Within r²SCAN+rVV10, SnICl (space group Imma) is found to have an atomic volume of 37.1 A^3/atom.

RbNaPb2Te3 (space group R3m) was studied in r2SCAN meta-GGA, where its atomic volume equals 37.0 A^3/atom.

Zn2InAsSe2 (space group P3m1) was studied in r²SCAN+rVV10, where its atomic volume equals 24.5 A^3/atom.

Within r2SCAN meta-GGA, Th2PtGe2 (space group P63mc) is found to have an atomic volume of 24.5 A^3/atom.

LiBiW2O8 (space group C2) was studied in DFT (PBEsol), where its atomic volume equals 12.8 A^3/atom.

PtIn10 (space group P4/mmm) was studied in r2SCAN meta-GGA, where its atomic volume equals 25.2 A^3/atom.

When CdCN2 (R-3m) is measured, the volume is 13.10 Å³/atom (diffraction). CdCN2 (space group R-3m) was studied in rev-vdW-DF2, where its atomic volume equals 13.3 A^3/atom.

La2HgTe (space group I4/mmm) was studied in r²SCAN+rVV10, where its atomic volume equals 29.5 A^3/atom.

In the lab, LuCuSi (P63/mmc) shows a volume of 17.33 Å³/atom (diffraction). Within r2SCAN meta-GGA, LuCuSi (space group P63/mmc) is found to have an atomic volume of 17.4 A^3/atom.

Within r²SCAN+rVV10, Hg2SeCl2 (space group I-4m2) is found to have an atomic volume of 27.6 A^3/atom.

BeIn2F4 (space group Pnma) was studied in r2SCAN meta-GGA, where its atomic volume equals 17.7 A^3/atom.

Within r2SCAN meta-GGA, CaMnNiGe2 (space group P4/nmm) is found to have an atomic volume of 17.5 A^3/atom.

Within r2SCAN meta-GGA, CaSmCuCoO6 (space group Cm) is found to have an atomic volume of 10.6 A^3/atom.

Within r2SCAN meta-GGA, Zr2BP (space group R-3m) is found to have an atomic volume of 16.6 A^3/atom.

TlAuTe2 (space group C2/m) was studied in r²SCAN+rVV10, where its atomic volume equals 31.9 A^3/atom.

Within r2SCAN meta-GGA, Hf3Rh4 (space group R-3) is found to have an atomic volume of 16.6 A^3/atom.

WGeSi (space group I4mm) was studied in r2SCAN meta-GGA, where its atomic volume equals 14.2 A^3/atom.

Within r²SCAN+rVV10, La2H5 (space group R-3m) is found to have an atomic volume of 12.6 A^3/atom.

Th2O2SeS (space group P4mm) was studied in r2SCAN meta-GGA, where its atomic volume equals 18.6 A^3/atom.

LiLaSn2 (space group Cmcm) was studied in r2SCAN meta-GGA, where its atomic volume equals 25.4 A^3/atom.

HgScSI (space group Pmmn) was studied in r²SCAN+D4, where its atomic volume equals 30.9 A^3/atom.

PbBeSiO4 (space group Cc) was studied in r2SCAN meta-GGA, where its atomic volume equals 12.3 A^3/atom.

La2RuH6 (space group Fm-3m) was studied in r2SCAN meta-GGA, where its atomic volume equals 11.8 A^3/atom.

Within DFT (PBE), K4Cl (space group P-3m1) is found to have an atomic volume of 57.2 A^3/atom.